First-principles data

Compound	Symmetry	Case	Functional	Remark	Result	measured
ZnWO<sub>4</sub> (zinc tungsten oxide)	I4<sub>1</sub>/a, No. 88	-	PBEsol	-	mean atomic volume 11 Å³ per atom	ZnWO4 (P2/c): volume = 11.07 Å³/atom (293 K, diffraction)
YbBi<sub>2</sub>O<sub>4</sub>I	P4/mmm, No. 123	-	MACE-MPA-0 (machine-learned potential)	-	elastic modulus C<sub>11</sub> 98.87 GPa; elastic modulus C<sub>12</sub> 66.42 GPa; elastic modulus C<sub>13</sub> 16.76 GPa; elastic modulus C<sub>33</sub> 39.08 GPa; elastic modulus C<sub>44</sub> 0.18 GPa	-
SO2	Aea2	-2% uniaxial strain along [010]	r2SCAN+D3(BJ)	-	mean atomic volume 17 Å³ per atom	unstrained SO2 (Aea2): volume = 18.45 Å³/atom (143 K, diffraction)
Sb2CrO2S3	I4/mmm	spins alternating (001) planes	HISS	-	calculated electronic band gap 0.0 eV	-
SrCa<sub>3</sub>MgIn<sub>3</sub>	R-3m, No. 166	R-3m atomic arrangement with 25% mixed pairs	r²SCAN	-	electronic density of states near the Fermi level (within about 0.4 eV) 0.492 states/eV per atom; energy measured from that of the R3m ordering with an unlike-pair fraction of 50% 0.705 meV/atom	-
zircon lutetium vanadate	-	under biaxial strain of -1.5% in the (001) plane	HSE06	-	m<sub>e</sub>* 1.08 m_e	-
zincblende boron monophosphide	F-43m, No. 216	-	WC	-	m<sub>e</sub>* 0.30 m_e	electron mass = 0.67 m_e (zincblende, 300 K)
C<sub>5</sub>H<sub>10</sub>N<sub>10</sub>O<sub>2</sub>	P-1, No. 2	-	rVV10	-	mean atomic volume 10 Å³ per atom	volume = 10.41 Å³/atom (100 K, diffraction)
Nb<sub>5</sub>Ag	Cmmm, No. 65	[001] axis strained uniaxially by +1.6%	PBEsol	-	calculated electronic band gap 0.0 eV	-
YNiO<sub>2</sub>	P4/mmm, No. 123	at the lattice parameters of LaNiO<sub>2</sub>	HSE06	doubtful	bulk modulus B 97 GPa	-
Ta<sub>2</sub>Ge	I4/mmm, No. 139	-	r²SCAN	-	ΔH<sub>f</sub> -0.2 eV per atom	-
ZnIn<sub>2</sub>Se<sub>4</sub> (zinc indium selenide)	R3m, No. 160	under biaxial strain of +3% in the (0001) plane	rev-vdW-DF2	-	strain energy per atom 13.00 meV/atom; average of the two in-plane principal stresses (tension taken as positive) 2.524 GPa	-
Ti<sub>3</sub>Fe<sub>4</sub>	I4/mmm, No. 139	-	MACE-MPA-0 (machine-learned potential)	-	ΔH<sub>f</sub> -0.1 eV per atom	-
SrO<sub>2</sub> (strontium dioxide)	Pnma, No. 62	under biaxial strain of +1.6% in the (001) plane	PBEsol	-	589 nm reflectivity 8.000 %; RI at 589 nm 1.789; 589 nm extinction coefficient 0.000; RI at 193 nm 2.126; 193 nm extinction coefficient 0.255	-
ScGa6As7	R3m	-	PET-OMat-S+D3(BJ) (machine-learned potential)	without LO-TO splitting	maximum zone-center phonon frequency (no LO-TO splitting) 300 cm^-1	-
Nb<sub>8</sub>Ru	I4/mmm, No. 139	[100] axis strained uniaxially by +0.5%	r²SCAN	-	mean atomic volume 17 Å³ per atom	-
Al<sub>6</sub>N<sub>5</sub>As	R3, No. 146	under biaxial strain of -0.5% in the (0001) plane	SevenNet-l3i5 (machine-learned potential)	-	strain energy per atom 0.650 meV/atom; average of the two in-plane principal stresses (tension taken as positive) -1.722 GPa	-
Ru2MoAl7Co	Cm	-	PET-OMat-S (machine-learned potential)	-	bulk modulus B 148 GPa	-
C<sub>2</sub>H<sub>12</sub>N<sub>12</sub>O<sub>4</sub>	C2/c, No. 15	2 GPa	r2SCAN+D4	-	calculated min. direct gap 2.281 eV	-
Sc<sub>2</sub>CrNi<sub>9</sub>	P4/mmm, No. 123	[001] axis strained uniaxially by +1.5%	BEEF-vdW	-	mean atomic volume 12 Å³ per atom	-
C<sub>10</sub>H<sub>8</sub>I<sub>2</sub>N<sub>2</sub>Pt	C2/c, No. 15	4 GPa	r²SCAN	-	calculated electronic band gap 1.5 eV	-
MgZn<sub>3</sub>S<sub>2</sub>Se<sub>2</sub>	Pmm2, No. 25	-	HSE06	-	Debye temperature from elastic constants 304.8 K	-
TaPt<sub>4</sub>S<sub>6</sub>Se<sub>4</sub>	P3m1, No. 156	-	BEEF-vdW	doubtful: it includes the strain energy of another functional's geometry	ΔH<sub>f</sub> -0.4 eV per atom	-
MgHgSi<sub>2</sub>As<sub>4</sub>	Aem2, No. 39	-	PET-OMAD-S (machine-learned potential)	-	v<sub>t</sub> (polycrystal) 2.249 km/s; Debye temperature from elastic constants 260.8 K	-
AgSn<sub>2</sub>Se<sub>3</sub>	Immm, No. 71	under biaxial strain of -1% in the (001) plane	PBEsol	-	electronic density of states near the Fermi level (within about 0.2 eV) 0.335 states/eV per atom; strain energy per atom 1.522 meV/atom; average of the two in-plane principal stresses (tension taken as positive) -1.003 GPa	-
Mg<sub>4</sub>CdSnS<sub>6</sub>	P2/m, No. 10	-	PBEsol	-	bulk modulus B 75 GPa	-
YScN2	C2	-	r²SCAN	-	ΔH<sub>f</sub> -2.1 eV per atom	-
PdRu<sub>6</sub>Sn<sub>4</sub>	P3m1, No. 156	6 GPa	vdW-DF2	-	net magnetization 0.2 μ_B/atom	-
V<sub>3</sub>Se<sub>4</sub>Te<sub>2</sub>	P3m1, No. 156	FM spin arrangement	r2SCAN+D3(BJ)	doubtful: it includes the strain energy of another functional's geometry	ΔH<sub>f</sub> -0.6 eV per atom	-
Pt<sub>6</sub>CuSb	P4/mmm, No. 123	P4/mmm atomic arrangement with 67% mixed pairs	vdW-DF3-opt1	-	calculated electronic band gap 0.0 eV	-
Nd<sub>5</sub>Co<sub>2</sub>In<sub>4</sub>	Pbam, No. 55	-	PBE	-	mean atomic volume 26 Å³ per atom	-
Ti<sub>4</sub>PtAl<sub>5</sub>	P4/mmm, No. 123	-	PET-OMat-S (machine-learned potential)	-	bulk modulus B 118 GPa	-